Computed values

Q: What does LDA (VWN) give for L12 Rh3Zr (space group Pm-3m, No. 221)?
A: The electronic density of states near the Fermi level (within about 0.2 eV) is 0.908 states/eV per atom and the mean Fermi speed is 4.285 10⁵ m/s.

Q: What does mBEEF give for CsKBiF6 (cesium potassium bismuth fluoride) (space group P3m1, No. 156) (remark: doubtful: the average over energy may be far from the value at the Fermi level itself, and can even change the other way)?
A: The electronic density of states near the Fermi level (within about 0.4 eV) is 0.298 states/eV per atom.

Task: estimate the PET-MAD-S 1.6 (machine-learned potential) result for Pd3Bi intermetallic (space group Pmmn, No. 59).
Answer: ΔHf -0.2 eV/atom

Q: What does LDA give for BaTaO3 (barium tantalum oxide) (space group Pm-3m, No. 221)?
A: The electronic density of states near the Fermi level (within about 0.4 eV) is 0.216 states/eV per atom.

Task: estimate the r2SCAN result for MoPd4 intermetallic (space group R-3m, No. 166).
Answer: min. optical phonon freq. at Γ (imag. as negative) 54.12 cm-1

Measurements on unstrained CaO (Fm-3m) find a highest zone-centre phonon of 295 cm⁻¹ (infrared dielectric response).
Q: What does rigid-ion Morse (force field) give for calcium oxide (uniaxially strained by +3% along [110]) (remark: without LO-TO splitting)?
A: The top zone-centre optical mode is 403 cm-1.

Q: What does GLLB-SC give for Al2AsP (space group P-4m2, No. 115) (uniaxially strained by -2.4% along [001])?
A: The calculated minimum direct band gap is 2.286 eV.

Q: What does r2SCAN give for Ga4N3Sb (space group Pm)?
A: The mean atomic volume is 16 Å3/atom.

Task: estimate the PET-OMAD-S (machine-learned potential) result for Ir4Pd2In5Ga (space group I4/mmm).
Answer: K0 167 GPa

Task: estimate the HSE06 result for Ir2ZnAl intermetallic (space group I4/mmm, No. 139).
Answer: mean atomic volume 13 Å3/atom

Task: estimate the rVV10 result for ScTiO (scandium titanium oxide) (space group P4/nmm, No. 129).
Answer: mean atomic volume 14 Å3/atom

Q: What does MACE-MPA-0 (machine-learned potential) give for Zr8FeNi3 (space group P422)?
A: The polycrystalline transverse sound velocity is 2.006 km/s and the θD from the mean sound velocity is 254.4 K.

Q: What does PBEsol give for Sc2GaAlN4 (scandium gallium aluminum nitride) (space group I-4, No. 82)?
A: The min. optical phonon freq. at Γ (imag. as negative) is 221.3 cm-1, the relative permittivity εr (electronic contribution, averaged over directions) is 6.222, the long-wavelength index of refraction (isotropic average) is 2.494 and the optical birefringence (extraordinary minus ordinary) is -0.023.

Q: What does HSE06 give for InGa2AlSb4 (indium gallium aluminum antimonide) (space group I-4, No. 82) (uniaxially strained by +3% along [110])?
A: The calculated band gap is 0.8 eV.

Task: estimate the RS-DDH result for Zn3Sc2O6 (zinc scandium oxide) (space group R3m, No. 160).
Answer: calculated band gap 4.4 eV

Task: estimate the r2SCAN result for Pb4SSe3 (space group P4/mmm, No. 123) (remark: without LO-TO splitting).
Answer: top zone-centre optical mode 175 cm-1

Task: estimate the BEEF-vdW result for CuFe2MnNi6Pt2 (space group I4mm, No. 107) (remark: doubtful: it includes the strain energy of another functional's geometry).
Answer: enthalpy of mixing ΔH_mix from the P4mm end members MnFePtNi3 and CuFePtNi3 -22.45 meV/atom

Q: What does mBEEF give for CaLa2Al2 intermetallic (space group Cmmm, No. 65)?
A: The ΔHf is -0.3 eV/atom.

Task: estimate the PBEsol result for Hg4CdS5 (mercury cadmium sulfide) (space group I-4m2, No. 119).
Answer: ΔHf -0.3 eV/atom

Task: estimate the r2SCAN result for BaSrPtZn intermetallic (space group R3m, No. 160).
Answer: mean atomic volume 35 Å3/atom

Task: estimate the HSE06 result for Ti2Ge3C5 (space group R3m).
Answer: calculated band gap 1.5 eV

Q: What does PET-OMat-S (machine-learned potential) give for Re2GaC (space group P63/mmc) (remark: without LO-TO splitting)?
A: The top zone-centre optical mode is 665 cm-1.

Q: What does r2SCAN give for K2NiF4-type dicalcium silicate ((100)-plane biaxial strain: -1%)?
A: The total (electronic + ionic) dielectric constant is 14.

In the lab, unstrained Ba2ZrO4 (I4/mmm) shows a volume of 17.16 Å³/atom (diffraction).
Task: estimate the r2SCAN result for Ruddlesden-Popper Ba2ZrO4 (space group I4/mmm) (-1.5% biaxial strain in the (001) plane).
Answer: mean atomic volume 17 Å3/atom

Q: What does PBEsol give for WNbCSi (space group Pmm2)?
A: The Poisson's ratio from the Hill-averaged bulk and shear moduli is 0.330, the polycrystalline longitudinal sound velocity is 6.066 km/s, the polycrystalline transverse sound velocity is 3.058 km/s and the θD from the mean sound velocity is 430.0 K.

Q: What does HSE06 give for Ba4AsBrCl4 (space group Cm)?
A: The maximum phonon frequency at Γ (simulation cell) is 179.7 cm-1 and the enthalpy of mixing ΔH_mix from the Immm end members Ba4AsBr5 and Ba4AsCl5 is 2.992 meV/atom.

Q: What does HSE06 give for Al2Ba2O9SrZr (space group P-3m1, No. 164)?
A: The ΔHf is -2.8 eV/atom.

Q: What does HISS give for BaMgAg intermetallic (space group P4/nmm, No. 129)?
A: The electronic density of states near the Fermi level (within about 0.2 eV) is 0.742 states/eV per atom, the polycrystalline shear modulus in the Voigt-Reuss-Hill approximation is 9.07 GPa, the VRH Young's modulus is 23.82 GPa, the C11 is 37.08 GPa, the C12 is 14.81 GPa and the C13 is 16.90 GPa.

Q: What does PBEsol give for Ag2CdSe4 (space group I41/a) (at 6 GPa)?
A: The min. optical phonon freq. at Γ (imag. as negative) is -44.01 cm-1.

Task: estimate the PBEsol+D3(BJ) result for silver aluminum selenide (space group P-4m2, No. 115) ((001)-plane biaxial strain: +2.4%, cell clamped out of plane).
Answer: E_strained − E_unstrained 10.50 meV/atom and average in-plane stress (σxx + σyy)/2 (tensile > 0) 3.001 GPa

Task: estimate the r2SCAN result for Ba2Ta2O7 (barium tantalum oxide) (space group Imma, No. 74) (remark: without LO-TO splitting).
Answer: top zone-centre optical mode 847 cm-1

Q: What does r2SCAN+rVV10 give for V5Pt intermetallic (space group Cmmm, No. 65)?
A: The electronic density of states near the Fermi level (within about 0.2 eV) is 0.793 states/eV per atom.